DFT results

According to DFT-r2SCAN, SrPt5 [P6/mmm] (+2.4% biaxial strain in the (10-10) plane) has a c-axis lattice parameter of 4.463 angstrom, a D_calc of 15.35 g/cc, a mean nearest-neighbour distance of 2.766 angstrom, a shortest Sr–neighbor distance in the first coordination shell of 3.085 angstrom, a distance from Sr to its farthest first-shell neighbor of 3.573 angstrom and a relative change in the (10-10) interplanar spacing of -2.126 %. Experimentally, unstrained SrPt5 (Cu5Ca type, P6/mmm) has a density of 16.14 g/cm³. Experimentally, unstrained SrPt5 (P6/mmm) has a = 5.39, c = 4.37 Å (quoted from Pearson's handbooks).

At the DFT-PBEsol level, monoclinic Cs2 Mg1 Pb1 S1 Se3 [Cm, #8] shows a formation enthalpy of -0.87 eV per atom.